Simulation summary

CsCl-type rubidium iodide, +2% equibiaxial strain in (001) by r2SCAN meta-GGA (remark: without LO-TO splitting) → top zone-centre optical mode 57 1/cm [experiment: RbI (Fm-3m): highest zone-centre phonon = 76 cm⁻¹ (film, far-infrared transmission)]
Sn8NiRu in I-4c2 by SevenNet-0 (machine-learned potential) (remark: without LO-TO splitting) → top zone-centre optical mode 158 1/cm
carborundum (SiC) in P-6m2, biaxially strained by +3.6% in the (0001) plane, cell otherwise fixed by GFN1-xTB (tight binding) (remark: without LO-TO splitting) → top zone-centre optical mode 709 1/cm [experiment: unstrained SiC (3-layer polytype, F-43m): highest zone-centre phonon = 795 cm⁻¹ (Raman)]
Sn3Pb4Se7 in R-3m by MACE-MPA-0 (machine-learned potential) (remark: without LO-TO splitting) → top zone-centre optical mode 164 1/cm
wurtzite GaP in P63mc by BLYP (remark: without LO-TO splitting) → top zone-centre optical mode 337 1/cm [experiment: GaP (F-43m): highest zone-centre phonon = 366 cm⁻¹ (300 K, infrared reflectivity)]
FeBiSc2O6 in Cm by PET-OMat-S (machine-learned potential) (remark: without LO-TO splitting) → top zone-centre optical mode 698 1/cm
Al5N2P2As in I-4m2 by MACE-MPA-0 (machine-learned potential) (remark: doubtful: it relaxed to a cell whose proportions differ from the given one's by over 8%; without LO-TO splitting) → top zone-centre optical mode 525 1/cm
Sn2LaKO6 in P4/mmm by MACE-MPA-0 (machine-learned potential) (remark: without LO-TO splitting) → top zone-centre optical mode 704 1/cm